Computed values

MoW2NbS8 (Pmm2, no. 25), biaxial ε_∥ = +1%, (010) plane by GFN1-xTB (tight binding) => density of states within about 0.4 eV of the Fermi energy 0.303 states/eV per atom, elastic strain energy 2.224 meV atom⁻¹, average in-plane stress (σ_xx + σ_yy)/2 (tensile > 0) 1.867 GPa
Ba2SnPbO6 (P4/mmm) by DFT (PBEsol) => volume per atom 15 Å3/atom
Li6NBr3 (Fm-3m) by MS2 => calculated band gap 2.7 eV
Mo2ZrHfSi2 (Pmc2_1, no. 26), biaxial ε_∥ = +1.6%, (001) plane by DFT (PBEsol) => density of states within about 0.4 eV of the Fermi energy 0.479 states/eV per atom, elastic strain energy 8.291 meV atom⁻¹, average in-plane stress (σ_xx + σ_yy)/2 (tensile > 0) 5.112 GPa
In2GaAsSb2 (Imm2), +2.4% biaxial strain in the (010) plane by HSE06 hybrid DFT => calculated band gap 0.0 eV
SnCrLiO4 (Imma, no. 74) by PBE+U => a 6.046 Å, unit cell dimension b 6.296 Å, c-axis lattice parameter 8.659 Å
Hf2SrBaO6 (P4/mmm, no. 123), biaxial ε_∥ = +1.6%, (110) plane by RPBE => conduction-band effective mass 0.51 m0
TaNb2TiC4 (P2/m, no. 10), uniaxial [010] strain of +3.6%, laterally clamped by r2SCAN+rVV10 => calculated band gap 0.0 eV
wurtzite boron nitride, +3% biaxial strain parallel to (0001), zero out-of-plane strain by DFT-LDA => total (electronic + ionic) dielectric constant 7 [expt.: unstrained BN (phase not stated): static permittivity 7.1 (298 K, from infrared measurement)]
ordered Si2.5Ge0.5C2 (Imm2, no. 44), ε_[010] = -1%, uniaxial by PET-OMat-S (machine-learned potential) => volume per atom 12 Å3/atom
BiCuMg (F-43m, no. 216), using the MgCuSn cell parameters by r2SCAN meta-GGA => density of states within about 0.2 eV of the Fermi energy 0.132 states/eV per atom
ordered Cd0.5Zn0.5Te (P3m1, no. 156), biaxial ε_∥ = -2.4%, (0001) plane by PBEsol+U => volume per atom 30 Å3/atom
MoWS2Se2 (P-6m2, no. 187), biaxial ε_∥ = +1.5%, (0001) plane by HSE06 hybrid DFT => calculated E_g (direct) 0.705 eV [expt.: MoWS2Se2 (alloy, P63/mmc): optical gap 1.74 eV (nanostructure, UV-Vis absorbance)]
wurtzite gallium arsenide (P6_3mc, no. 186) by GW (G0W0@PBE) => calculated band gap 1.0 eV [expt.: GaAs (phase not stated): band gap 1.4 eV (direct, absorption edge)]
ordered MoSe0.5Te1.5, isolated sheet, in-plane ε_xx = ε_yy = +0.75% by PBE+D3(BJ) => density of states within about 0.2 eV of the Fermi energy 0.323 states/eV per atom, elastic strain energy 1.009 meV atom⁻¹, average in-plane stress (tensile positive) 1.563 N/m
PdFe3Li3O8 (R-3m, no. 166), +1.6% biaxial strain parallel to (0001), zero out-of-plane strain by r2SCAN meta-GGA => net magnetization 1.0 μB/atom
monoclinic tantalum ditelluride (C2/m, no. 12) by optB88-vdW => volume per atom 28 Å3/atom [expt.: volume 26.32 Å³/atom (diffraction)]
Nb2TaPbO6 (Amm2, no. 38) by DFT-LDA => mass per unit volume 8.952 g cm⁻³, average nearest-neighbor distance 2.054 Å, a 2.846 Å, unit cell dimension b 11.94 Å, c-axis lattice parameter 7.317 Å, mean Pb-site bond distance (CN = 10) 2.751 Å
ordered GaP0.5Sb0.5 (R-3m, no. 166), using the In2PSb cell parameters by BLYP (remark: doubtful) => electronic DOS g(E_F) 0.693 states/eV per atom, Fermi-surface average of v_F 7.948 10⁵ m/s
InAlO3 (R3c), +1.5% uniaxial strain along [1-100] by DFT-LDA => direction-averaged hole mass m_h (harmonic mean) 2.723 m0
tantalum arsenide (TaAs) (I4_1md, no. 109) by DFT (PBEsol) => volume per atom 17 Å3/atom
Hf3Se4Te2 (P3m1, no. 156) by PET-OMAD-S (machine-learned potential) (remark: doubtful: it includes the strain energy of another functional's geometry) => enthalpy of formation -1.1 eV/atom
spinel V3O4, biaxial ε_∥ = -1.2%, (001) plane by DFT (PBEsol) => density of states within about 0.4 eV of the Fermi energy 0.839 states/eV per atom, spin polarization near the Fermi level 59.81 %, maximum site-projected spin moment 2.028 μB, elastic strain energy 5.270 meV atom⁻¹, average in-plane stress (σ_xx + σ_yy)/2 (tensile > 0) -2.510 GPa
CrAuS2 (P-3m1, no. 164) by RPBE (remark: doubtful: it includes the strain energy of another functional's geometry) => enthalpy of formation -0.2 eV/atom
lead bromide (PbBr2), isolated sheet by optB88-vdW => mean 2D Young's modulus 14.20 N/m
Ge2Ga2Te5 (P-3m1, no. 164), biaxial ε_∥ = -1.6%, (0001) plane by DFT-LDA (remark: doubtful) => density of states within about 0.2 eV of the Fermi energy 0.423 states/eV per atom
BiV3Cu2O8 (P-1, no. 2) by PBE+U => enthalpy of formation -1.8 eV/atom
ordered Ta0.25Nb0.75Se2 (P2/m, no. 10), biaxial ε_∥ = +1%, (100) plane by SevenNet-l3i5 (machine-learned potential) => volume per atom 23 Å3/atom
Heusler AlPt2Mn, using the MnAu2Al cell parameters by DFT (PBE) => net magnetization 1.1 μB/atom
NbKO2S (P4mm, no. 99) by GW (G0W0@PBE) => calculated band gap 2.9 eV
cubic copper nitride by DFT (PBE) (remark: doubtful: the gap is so narrow that the bands may be crossed or inverted) => calculated E_g (direct) 0.640 eV [expt.: Cu3N (Pm-3m): smallest direct gap 2.15 eV (film, direct, activated reactive evaporation)]
Ni6Co3FeMn2 (Pmm2, no. 25), biaxial ε_∥ = +1.6%, (001) plane by DFT (PBE) => longest Mn–X distance (X = first-shell neighbor) 2.549 Å, ε_⊥ (normal to the (001) plane) -1.746 %